Computed values

Q: What does r²SCAN give for Cu3GaO3 (P-1)?
A: The V/N is 11.8 Å³/atom.

Q: What does r2SCAN+rVV10 give for triclinic GeV<sub>2</sub>S<sub>7</sub> (P-1, no. 2)?
A: The V/N is 21.4 Å³/atom.

Task: estimate the r²SCAN result for monoclinic Y<sub>3</sub>Fe<sub>2</sub>Co<sub>4</sub>Si<sub>6</sub> (C2/m, no. 12).
Answer: V/N 14.7 Å³/atom

Q: What does r2SCAN+rVV10 give for tetragonal Al<sub>2</sub>BiAs (I-42d, no. 122)?
A: The V/N is 26.8 Å³/atom.

Q: What does r²SCAN give for trigonal ScIn<sub>3</sub>O<sub>3</sub> (P-3m1, no. 164)?
A: The V/N is 16.8 Å³/atom.

Task: estimate the r2SCAN+U result for monoclinic KNiAl<sub>2</sub>(PO<sub>4</sub>)<sub>3</sub>·2H<sub>2</sub>O (C2/c, no. 15).
Answer: V/N 10.9 Å³/atom

Task: estimate the r²SCAN result for hexagonal MnFe<sub>2</sub>Pd (P6<sub>3</sub>/mmc, no. 194).
Answer: V/N 13.7 Å³/atom

Task: estimate the r²SCAN result for orthorhombic K<sub>3</sub>RuNb<sub>2</sub>O<sub>6</sub>(BO<sub>3</sub>)<sub>2</sub> (Ima2, no. 46).
Answer: V/N 12.8 Å³/atom

Task: estimate the r²SCAN result for orthorhombic Mg<sub>3</sub>IrO<sub>5</sub> (Pmn2<sub>1</sub>, no. 31).
Answer: V/N 9.8 Å³/atom

Q: What does r²SCAN give for Y2AgIn2 (C2/m)?
A: The V/N is 25.6 Å³/atom.

Q: What does r2SCAN+rVV10 give for Heusler Fe<sub>2</sub>TiGa?
A: The V/N is 13.1 Å³/atom.
When it is measured, the volume is 12.54 Å³/atom (diffraction).

Q: What does r²SCAN give for orthorhombic CoNi<sub>8</sub> (Cmcm, no. 63)?
A: The V/N is 10.6 Å³/atom.

Task: estimate the r²SCAN result for MnFeHfN3 (Cm).
Answer: V/N 11.8 Å³/atom

Q: What does r2SCAN+U give for KLaV2O6 (C2)?
A: The V/N is 11.4 Å³/atom.

Task: estimate the r²SCAN result for triclinic Mn<sub>4</sub>Fe<sub>3</sub>Ga<sub>2</sub> (P-1, no. 2).
Answer: V/N 13.4 Å³/atom

Q: What does r²SCAN give for rhombohedral Mg<sub>2</sub>Be<sub>2</sub>ON<sub>2</sub> (R-3m, no. 166)?
A: The V/N is 8.1 Å³/atom.

Task: estimate the r²SCAN result for monoclinic SrTi<sub>3</sub>Au<sub>5</sub> (P2<sub>1</sub>/m, no. 11).
Answer: V/N 19.7 Å³/atom

Q: What does r²SCAN give for monoclinic Nd<sub>2</sub>Tb<sub>4</sub>O<sub>8</sub>(O<sub>2</sub>) (C2/m, no. 12)?
A: The V/N is 14.1 Å³/atom.

Task: estimate the r2SCAN+rVV10 result for monoclinic Sb<sub>3</sub>Te<sub>7</sub> (C2, no. 5).
Answer: V/N 33.0 Å³/atom

Task: estimate the r²SCAN result for tetragonal Nb<sub>4</sub>N<sub>3</sub>.
Answer: V/N 11.9 Å³/atom

Q: What does r²SCAN give for tetragonal Zr<sub>2</sub>RuO<sub>6</sub> (P4<sub>2</sub>/mnm, no. 136)?
A: The V/N is 12.2 Å³/atom.

Q: What does r²SCAN give for GaRuNbO6 (P2/c)?
A: The V/N is 10.6 Å³/atom.

Q: What does r²SCAN give for monoclinic ScAu<sub>2</sub>Al<sub>2</sub> (C2/m, no. 12) (no spin)?
A: The V/N is 17.6 Å³/atom.

Task: estimate the r2SCAN+rVV10 result for Al2Sn3N4 (R3m).
Answer: V/N 14.4 Å³/atom